CaEr6Ir2Po2 (space group Imm2), compare: mixture
functional: DFT-LDA
remark: 4f moments left out
largest atomic magnetic moment in the local density approximation: 0.00 Bohr magnetons

rhombohedral MnCN₂ (space group R3̄m, no. 166)
functional: r2SCAN+rVV10
largest local moment: 4.16 Bohr magnetons
spontaneous magnetization: 0.00 T
min(E_non-FM) − EFM: -70 meV per magnetic atom

TlIn(CN2)2 (space group I-42d)
functional: r2SCAN+rVV10
net spin moment: 0.00 μ_B/atom

BiCoO3 (space group Pcca)
functional: HSE06 hybrid DFT
bandgap calculated with the HSE06 hybrid functional: 2.20 eV
measured: BiCoO3 (tetragonal perovskite, P4mm): band gap 1.7 eV (powder, soft X-ray emission and absorption)

orthorhombic LiMnTe₂ (space group Pnnm, no. 58)
functional: r2SCAN meta-GGA
min(E_non-FM) − EFM: 70 meV per magnetic atom

tetragonal Cd₂SiS₄ (space group P4̄2m, no. 111)
functional: r2SCAN meta-GGA
D_calc: 3.76 g/cm³
cohesive energy per atom: 3.43 eV atom⁻¹

trigonal NiMnWO₆ (space group P3̄1c, no. 163)
functional: DFT (PBE)
formation energy: -1.62 eV atom⁻¹

monoclinic KSc₂InS₄ (space group P2/m, no. 10)
functional: r2SCAN+rVV10
D_calc: 3.44 g/cm³
cohesive energy per atom: 4.83 eV atom⁻¹

monoclinic Cs₂In₃I₁₁ (space group C2, no. 5)
functional: DFT (PBE)
D_calc: 1.86 g/cm³
formation energy with respect to competing phases: 17 meV/atom
cohesive energy per atom: 2.23 eV atom⁻¹

orthorhombic Cr₃ReO₈ (space group Cmmm, no. 65)
functional: r2SCAN meta-GGA
V/N: 10.0 Å³ per atom

B-V2O5 (space group C2/c), element: H
functional: r2SCAN+U
theoretical specific capacity for hydrogen insertion: 147 mAh/g
maximum lattice strain upon complete hydrogen intercalation: 2.8 %

orthorhombic TlMnO₄ (space group Pnma, no. 62)
functional: r2SCAN+U
net spin moment: 0.00 μ_B/atom